{"formula": "RuSb2Sr", "sg": "No. 129", "case": "(1 0 0)-oriented surface, slab thickness = 8.7 Å", "xc": "v2-sregTM", "calculated band gap Eg [eV]": 0.0}
{"formula": "CoHfRhSc", "sg": "No. 216", "case": "(1 1 0)-oriented surface, slab thickness = 11.2 Å", "xc": "DFT (PBEsol)", "magnetic moment per atom [μ_B/atom]": 0.0}
{"formula": "Co9MoTa2", "sg": "No. 164", "xc": "EAM (force field)", "C44 [GPa]": 53.94, "Hill-averaged Poisson ratio": 0.355, "longitudinal acoustic velocity (polycrystalline average) [km s⁻¹]": 5.011, "transverse wave speed cT in a polycrystalline solid [km s⁻¹]": 2.378, "Debye temperature ΘD from the average sound velocity [K]": 345.3}
{"formula": "FeTaZr2", "case": "thin (110)-oriented layer, ca. 9 Å thick", "xc": "r2SCAN meta-GGA", "average DOS within approximately ±0.2 eV of the Fermi level [states/eV per atom]": 0.691, "DOS spin polarization near EF [%]": -11.07}
{"formula": "Cu3OS4Sr2", "sg": "No. 44", "xc": "r2SCAN meta-GGA", "volumetric mass density [g/cm³]": 4.546, "nearest-neighbor distance averaged over all atoms [Å]": 2.374, "a-axis lattice constant [Å]": 3.858, "b lattice parameter [Å]": 4.640, "c-axis length [Å]": 20.82, "mean O–neighbor distance (2 nearest neighbors) [Å]": 2.135}
{"formula": "GaS", "sg": "C2/m", "case": "sheet, 3 layers", "xc": "HSE06+D3(BJ)", "calculated band gap Eg [eV]": 2.9, "measured": "GaS (hexagonal layered, P63/mmc): optical gap 3.02 eV (few layers, film, 2 layers, UV-visible absorption spectroscopy)"}
{"formula": "At3In", "sg": "No. 12", "case": "isolated sheet, 1 layer thick", "xc": "MS-B86bl", "electron effective mass m* [m0]": 1.10}
{"formula": "AlCu7", "sg": "No. 225", "case": "neutral Cu_Al, supercell of 32 atoms, under copper-rich conditions", "xc": "r2SCAN meta-GGA", "E_f [eV]": 0.1}
{"formula": "Y2Sb4O8BrCl", "sg": "I4/mmm", "xc": "r2SCAN meta-GGA", "formation energy [eV per atom]": -2.2}
{"formula": "CsMgP3Zn3", "sg": "No. 25", "xc": "DFT (PBEsol)", "electron effective mass m* [m0]": 0.24}
{"formula": "Al2Nb2Ti3", "sg": "No. 166", "case": "(0001)-oriented surface, slab thickness = 13.3 Å", "xc": "HSE06 hybrid DFT", "remark": "doubtful: it includes the strain energy of another functional's geometry", "surface energy γ [J m⁻²]": 2.5}
{"formula": "cotunnite PbCl2", "sg": "Pnma", "case": "(001) surface, 10.0 Å film", "xc": "r2SCAN meta-GGA", "E_vac − E_VBM [eV]": 7.4}
{"formula": "BaSnCuSe3", "sg": "P21/m", "case": "(010) surface, 8.3 Å film", "xc": "HSE06 hybrid DFT", "remark": "doubtful: the cells may differ in a second way, such as a distortion that only some of them made, so their differences needn't come from the stated change", "calculated band gap Eg [eV]": 1.2}
{"formula": "CuIr8", "sg": "No. 139", "xc": "DFT (PBEsol)", "bulk modulus B [GPa]": 351}
{"formula": "Mn3Cr2Fe3Co3Si5", "sg": "R3m", "xc": "OFR2", "remark": "doubtful", "calculated band gap Eg [eV]": 0.0}
{"formula": "Au4Ba7Ca4Zr", "sg": "No. 8", "case": "mid pair", "xc": "r²SCAN+SOC", "remark": "doubtful: it includes the strain energy of another functional's geometry", "binding energy Eb of the defect pair (negative for attraction) [eV]": 0.063}